[HSE06 hybrid DFT] rhombohedral CdPb3S2Se2 (R3m), -1.5% biaxial strain in the (11-20) plane: computed lowest direct band-gap energy E_dir = 0.980 eV, energy relative to the unstrained structure = 3.239 meV/atom, average of the two in-plane principal stresses (tension taken as positive) = -1.306 GPa
[r2SCAN meta-GGA] B6P2AsSb3 (P3m1): c33 = 349.0 GPa, c44 = 93.12 GPa, νH = 0.152, Vickers hardness (empirical model) = 17.13 GPa, longitudinal sound velocity vl (polycrystalline) = 7.320 km/s, transverse sound velocity vt of the polycrystalline aggregate = 4.689 km/s
[DFT (PBEsol)] rhombohedral FeNi (R-3m): net magnetic moment μ = 1.5 μB/atom [measured: Fe0.5Ni0.5 (alloy, Fm-3m): saturation moment per atom 1.69 μB (experimental value quoted from Swartzendruber et al.)]
[DFT (PBEsol)] CoLa2MnO6 (R-3): c13 = 127.6 GPa, c33 = 289.8 GPa, c44 = 64.94 GPa, largest atomic spin magnetic moment = 2.620 μ_B, νH = 0.371, longitudinal sound velocity vl (polycrystalline) = 5.871 km/s
[HSE06 hybrid DFT] La2Au3AlSn4 (P-4m2) (remark: doubtful: it includes the strain energy of another functional's geometry): formation energy per atom = -0.6 eV atom⁻¹
[DFT-LDA] rhombohedral CdNaF3 (R3c): computed bandgap energy = 3.4 eV
[HSE06 hybrid DFT] tetragonal InPd2Pu2 (P4/mbm) (remark: not the ground state): computed bandgap energy = 0.0 eV
[r2SCAN meta-GGA] body-centered cubic elemental tin: atomic volume = 27 Å3/atom [measured: Sn (I41/amd): volume 27.06 Å³/atom (298 K, diffraction)]
[DFT (PBEsol)] tetragonal Al2GaLuO6 (P4/mmm): lowest optical-branch frequency at the BZ center (negative for an imaginary mode) = -385.3 cm-1
[r2SCAN meta-GGA] orthorhombic IrYGe2 (Cmcm): DOS near EF (about ±0.2 eV) = 0.402 states/eV per atom, modulus of rigidity (Hill average) = 36.63 GPa, VRH Young's modulus = 100.1 GPa, νH = 0.366, longitudinal sound velocity vl (polycrystalline) = 4.349 km/s, transverse sound velocity vt of the polycrystalline aggregate = 2.001 km/s
[r2SCAN+D3(BJ)] rhombohedral AuLiBr2 (R-3m): conduction-band effective mass = 0.45 m0
[PET-MAD-S 1.6+D3(BJ) (machine-learned potential)] tetragonal ordered Cd0.4Hg0.2Zn0.4Te (I-4m2): formation energy per atom = -0.5 eV atom⁻¹
[DFT-LDA] trigonal Cu2SrGeSb2 (P-3m1): DOS near EF (about ±0.2 eV) = 0.137 states/eV per atom
[AM05] cubic ordered K0.75Na0.25NbO3 (Im-3m) (remark: doubtful: it includes the strain energy of another functional's geometry): formation energy per atom = -2.5 eV atom⁻¹
[PBEsol+DMFT] tetragonal Co4Cr3Si (I4/mmm): maximum dynamically screened moment of a d shell in the paramagnetic state = 2.352 μ_B, largest instantaneous d-shell magnetic moment = 2.919 μ_B
[r2SCAN meta-GGA] tetragonal ZnScMg2 (I4/mmm): unit-cell parameter a = 4.550 Å, c = 15.57 Å, theoretical density = 3.274 g cm⁻³, average nearest-neighbour interatomic distance = 2.895 Å
[HSE06 hybrid DFT] tetragonal Cu8U3ScSi8 (I4mm), +4.5% biaxial strain in the (001) plane: DOS near EF (about ±0.4 eV) = 0.286 states/eV per atom, DOS spin polarization near EF = 17.04 %, largest atomic spin magnetic moment = 2.106 μ_B
[RPA@r2SCAN] tetragonal AlCoNbLi (P4/nmm): relative energy E_rel (reference: F-43m ordering) = 244.8 meV/atom
[r2SCAN meta-GGA] rhombohedral MoSc6O12 (R-3) (remark: doubtful): harmonic mean of the directional hole effective masses = 1.133 m0
[r2SCAN meta-GGA] trigonal Ni2CoMo2Si4 (P3m1): unit-cell parameter a = 3.695 Å, c = 10.54 Å, theoretical density = 6.404 g cm⁻³, average nearest-neighbour interatomic distance = 2.332 Å
[r2SCAN+D4] monoclinic C6H10S6 (C2), at 6 GPa: harmonic mean of the directional hole effective masses = 2.968 m0
[HSE06+D3(BJ)] triclinic C16H22O8 (P-1), at 1 GPa: atomic volume = 9 Å3/atom [measured: C16H22O8 (P-1) at ambient pressure: volume 9.77 Å³/atom (293 K, diffraction)]
[DFT (PBEsol)] monoclinic NbVO4 (P2_1/m), +6.75% shear strain between [001] and [100]: average nearest-neighbour interatomic distance = 1.858 Å, shortest Nb–X distance (X in the first shell) = 1.810 Å, maximum first-shell bond length around niobium = 2.080 Å
[r2SCAN meta-GGA] tetragonal In2O2Te (I4/mmm), on the lattice of Bi2O2Te: DOS near EF (about ±0.2 eV) = 0.392 states/eV per atom, c11 = 84.34 GPa, c12 = 63.36 GPa, c13 = 4.47 GPa, c33 = 35.26 GPa, c44 = -53.59 GPa
[sX-LDA] monoclinic Hg2PdK2Cl8 (C2/m): computed lowest direct band-gap energy E_dir = 3.381 eV
[r2SCANh] trigonal ZnHg5STe5 (P3m1), on the lattice of Cd5ZnSTe5 (remark: doubtful: the run may have ended in a false, metastable or unconverged electronic or spin state): computed lowest direct band-gap energy E_dir = 0.218 eV
[GAM] rhombohedral ordered In0.4Ga0.6As0.4Sb0.6 (R3m): atomic volume = 31 Å3/atom
[SevenNet-0 (machine-learned potential)] rock salt nickelous oxide, +1.6% biaxial strain in the (001) plane, other dimensions held (remark: not the ground state): lowest optical-branch frequency at the BZ center (negative for an imaginary mode) = 251.3 cm-1
[rVV10] rhombohedral In3Se4 (R-3m): formation energy per atom = -0.5 eV atom⁻¹
[r2SCAN+rVV10] monoclinic Mo2SnSe4Te2 (Cm): atomic volume = 24 Å3/atom
[DFT-LDA] Nb2V2Pt (Cm): computed bandgap energy = 0.0 eV
[PET-OMAD-S (machine-learned potential)] brookite (titanium(IV) oxide): atomic volume = 11 Å3/atom [measured: volume 10.72 Å³/atom (diffraction)]